DFT results

## Mn$_2$UGe$_2$ (space group I4/mmm), biaxially strained by +3.6% in the (001) plane
hybrid DFT (HSE06) results
DOS within ~0.2 eV of E$_F$: 0.287 states/eV per atom
electron spin polarization in an energy window around E$_F$: -15.92 %
maximum local spin moment: 4.146 Bohr magnetons

## Co$_5$Ti (space group F$\bar{4}$3m), +2.25% biaxial strain parallel to (001), zero out-of-plane strain
DFT (LDA) results
strain energy per atom: 17.60 meV/atom
average in-plane stress (tensile positive): 10.52 GPa

## Ti$_2$Si$_5$C$_7$ (space group R3m)
DFT-PBEsol results
remark: doubtful
reciprocal of the direction-averaged inverse hole effective mass: 0.935 m_e

## C$_6$H$_{11}$NSe$_5$ (space group P1), external pressure of 2 GPa
r2SCAN+D3(BJ)-ATM results
remark: doubtful
reciprocal of the direction-averaged inverse hole effective mass: 2.417 m_e

## Sc$_3$SbSe$_2$Te$_4$ (space group Pm)
rev-vdW-DF2 results
formation energy: -1.08 eV atom⁻¹

## rhombohedral arsenic(III) telluride, uniaxially strained by +1.6% along [0001]
rev-vdW-DF2 results
average volume per atom: 28.3 Å^3/atom
experiment: unstrained As2Te3 (C2/m): volume 28.45 Å³/atom (diffraction)

## Sn$_2$Mo$_5$V (space group P$\bar{4}$m2)
r2SCAN+rVV10 results
remark: doubtful: it includes the strain energy of another functional's geometry
formation energy: -0.03 eV atom⁻¹

## FeCo (space group Pnma), using the CoRh cell parameters
hybrid DFT (HSE06) results
computed band gap: 0.00 eV
experiment: unstrained FeCo (phase not stated): band gap 0 eV (metallic, no gap)

## Ag$_2$Pd$_3$Sb (space group Cmmm)
DFT-PBEsol results
remark: doubtful: it relaxed to a cell whose proportions differ from the given one's by over 8%
bulk elastic modulus: 148 GPa

## Pb$_2$RuLiO$_6$ (space group I4/m)
DFT-PBEsol results
average volume per atom: 11.8 Å^3/atom

## PtCrF$_6$ (space group P$\bar{1}$), ferromagnetic (001) sheets with alternating magnetization
DFT (r2SCAN) results
remark: doubtful: it includes the strain energy of another functional's geometry
total energy with respect to the ferromagnetically initialized calculation: 337.1 meV per Cr atom

## YNi4SnAl2 (space group R-3m)
hybrid DFT (HSE06) results
bulk elastic modulus: 106 GPa

## InBi$_3$S$_6$ (space group R3m)
rev-vdW-DF2 results
average volume per atom: 25.3 Å^3/atom

## 2H-barium nickel trioxide (space group P6$_3$/mmc), +2% biaxial strain parallel to (11$\bar{2}$0), zero out-of-plane strain
DFT (r2SCAN) results
remark: doubtful
m$_e$*: 1.54 m_e

## Ca$_6$NAsBi$_2$ (space group Fm$\bar{3}$m)
DFT-PBEsol results
average volume per atom: 27.1 Å^3/atom

## MnAsS4 (space group C2/m), spins parallel
rev-vdW-DF2 results
average volume per atom: 18.9 Å^3/atom